Simulation summary

| crystal | symmetry | theory | cell volume per atom [Å³/atom] | experiment |
|---|---|---|---|---|
| Ba4NaSb3O12 | Im-3m | BLYP | 15.4 | volume 14.18 Å³/atom (298 K, diffraction) |